Calculated properties

## In5AlP4Sb2 (P3m1), uniaxially strained by +1.5% along [1-100]
r2SCAN+D3(BJ)-ATM+SOC results
volume: 27.6 Å³/atom

## LaIn2BiTe4 (P2/m)
DFT (PBEsol) results
polycrystalline shear modulus in the Voigt-Reuss-Hill approximation: 17.46 GPa
isotropic Young's modulus in the Voigt–Reuss–Hill (VRH) scheme: 44.22 GPa
Poisson's ratio (Voigt–Reuss–Hill average): 0.266
longitudinal acoustic velocity (polycrystalline average): 2.868 km s⁻¹
transverse elastic wave velocity in the polycrystal: 1.619 km s⁻¹
θD from the mean sound velocity: 165.7 K

## CsCl-type PdLi (Pm-3m)
r2SCAN meta-GGA results
density: 7.262 g cm⁻³
average nearest-neighbor distance ⟨dNN⟩: 2.563 angstrom
lattice parameter along the a axis: 2.959 angstrom
average nearest-neighbor distance at the 8-coordinate Li site: 2.563 angstrom
observed: a = 2.986 Å (diffraction)

## MgRhZnGa (F-43m)
r2SCAN meta-GGA results
E_f: -0.33 eV atom⁻¹

## Mg5ZnTe6 (P31m)
TASK results
electron band mass: 0.42 m₀

## STe2 (Fmmm)
r2SCAN+D3(BJ) results
density: 5.436 g cm⁻³
average nearest-neighbor distance ⟨dNN⟩: 2.745 angstrom
mean radius of the first coordination shell around the tellurium site: 2.745 angstrom

## CoNiCuAl2 (P3m1)
HISS results
minimum optical phonon frequency ω_min at the Γ point (imaginary modes negative): 171.0 1/cm

## gallium orthoniobate (Pnc2)
RPA@r2SCAN results
E_f: -2.49 eV atom⁻¹

## CaCu2Si (R-3m)
r2SCAN+SOC results
E_f: -0.33 eV atom⁻¹

## SrInClBr2 (P2_1/m), (001)-plane biaxial strain: -1.2%
DFT (PBEsol) results
theoretical direct band gap: 2.706 eV

## Ba6ZrSe5S3 (Fmm2)
PET-OMAD-S+D3(BJ) (machine-learned potential) results
polycrystalline shear modulus in the Voigt-Reuss-Hill approximation: 23.11 GPa
isotropic Young's modulus in the Voigt–Reuss–Hill (VRH) scheme: 58.91 GPa
highest Γ-point phonon frequency of the simulation cell: 255.4 1/cm
excess enthalpy over a mechanical mixture of Fm-3m Ba6ZrS8 and Fm-3m Ba6ZrSe8: 9.601 meV per atom
Poisson's ratio (Voigt–Reuss–Hill average): 0.275
longitudinal acoustic velocity (polycrystalline average): 3.979 km s⁻¹

## Mg2Zn2SSe3 (Pmm2)
DFT (PBEsol) results
highest Γ-point phonon frequency of the simulation cell: 343.9 1/cm

## Ba3Mg2ZnCu6 (C2/m)
HSE06 hybrid DFT results
remark: doubtful: it includes the strain energy of another functional's geometry
E_f: -0.09 eV atom⁻¹

## Cs2LiAlCl6 (Fm-3m)
G0W0+BSE results
EB of the lowest-lying direct exciton: 0.853 eV
n_BSE(589 nm): 1.761

## RbMgSbBr6 (P312)
PET-OMat-S (machine-learned potential) results
remark: without LO-TO splitting
highest optical phonon frequency at Γ: 234 1/cm

## CuAgZnTiS4 (I-4)
r2SCAN meta-GGA results
electron band mass: 1.36 m₀

## BaAg2VS4 (I222)
r2SCAN meta-GGA results
electronic DOS in a window of about ±0.2 eV centered on the Fermi energy: 0.267 states/eV per atom
spin polarization near the Fermi level: 94.51 %
highest spin magnetic moment among all atomic sites: 1.026 μB

## In2GaAsBi2 (I-4m2), using the In2GaAsSb2 cell parameters
DFT (PBEsol) results
remark: without LO-TO splitting
highest optical phonon frequency at Γ: 213 1/cm

## In2Al2N3As (Pm)
r2SCAN meta-GGA results
minimum first-shell coordination distance d_min of Al: 1.905 angstrom
first-shell Al bond distance (max.): 1.968 angstrom

## Ti3Fe (Immm)
HSE06 hybrid DFT results
electronic DOS in a window of about ±0.2 eV centered on the Fermi energy: 0.706 states/eV per atom
average electron speed at the Fermi level: 2.748 10⁵ m/s

## MgZn3Se2Te2 (P3m1)
PET-MAD-S 1.6 (machine-learned potential) results
polycrystalline shear modulus in the Voigt-Reuss-Hill approximation: 21.85 GPa
isotropic Young's modulus in the Voigt–Reuss–Hill (VRH) scheme: 56.83 GPa
single-crystal elastic constant C11: 76.99 GPa
single-crystal elastic constant C12: 32.29 GPa
single-crystal elastic constant C13: 28.03 GPa
single-crystal elastic constant C33: 97.79 GPa

## Hf2N2Se (C2/m)
HSE06 hybrid DFT results
volume: 15.0 Å³/atom

## K2NaAg3Sb2 (R-3m)
PET-OMat-S+D3(BJ) (machine-learned potential) results
single-crystal elastic constant C11: 39.75 GPa
single-crystal elastic constant C12: 14.76 GPa
single-crystal elastic constant C13: 15.33 GPa
single-crystal elastic constant C33: 44.69 GPa
single-crystal elastic constant C44: 0.96 GPa

## Al5P3Sb2 (Imm2)
DFT (PBEsol) results
volume: 23.5 Å³/atom